Computed values

GFN1-xTB (tight binding) predicts that TiSi4C5 (Imm2) (remark: doubtful) has an effective mass of electrons of 4.92 m₀. DFT (LDA) gives magnesium cadmium sulfide (MgCd₂S₃) (P3m1) (-1% biaxial strain in the (0001) plane) an E(ε) − E(0) of 1.446 meV atom⁻¹ and an average in-plane normal stress (+ tensile, − compressive) of -1.010 GPa. DFT-r2SCAN gives Y6AlGaSe4 (C2/m) (+0.5% biaxial strain in the (001) plane) (remark: without LO-TO splitting) a highest-frequency Γ mode without LO–TO splitting of 304 1/cm. PET-OMat-S (machine-learned potential) predicts that rocksalt scandium monosulfide (+2.4% uniaxial strain along [110]) (remark: without LO-TO splitting) has a highest-frequency Γ mode without LO–TO splitting of 307 1/cm. DFT-r2SCAN predicts that MgZn3Se3Te (P3m1) (+0.5% biaxial strain in the (11-20) plane) (remark: without LO-TO splitting) has a highest-frequency Γ mode without LO–TO splitting of 303 1/cm. DFT-PBEsol predicts that TiNbMoCu intermetallic (F-43m) has a V/N of 15.2 Å3/atom. HSE03 gives epsilon-tetramanganese nitride a V/N of 13.6 Å3/atom. In experiments on Mn4N (Pm-3m), the volume is 11.57 Å³/atom (diffraction). optPBE-vdW predicts that Fe3MgSn2 (P6/mmm) has a calculated bandgap energy of 0.00 eV.